compound  symmetry  case  functional  remark  result  measured
O₃RuTi  R3c, rhombohedral  -1% (0001) biaxial strain  r²SCAN  -  computed Eg (direct) 0.543 eV  -
O₄TaY  P4̄m2, tetragonal  -  r²SCAN  without LO-TO splitting  highest optical phonon frequency at Γ 677 1/cm  O4TaY (C2/c): highest zone-centre phonon = 825 cm⁻¹ (powder, Raman at room temperature)
Co₅IrTi₂  Amm2, orthorhombic  -  LDA  -  near-Fermi-level density of states (DOS, window half-width ≈ 0.2 eV) 1.306 states/eV per atom  -
AlAs₃InY  I4mm, tetragonal  -  PET-OMAD-S (machine-learned potential)  -  average volume per atom 21.8 Å^3/atom  -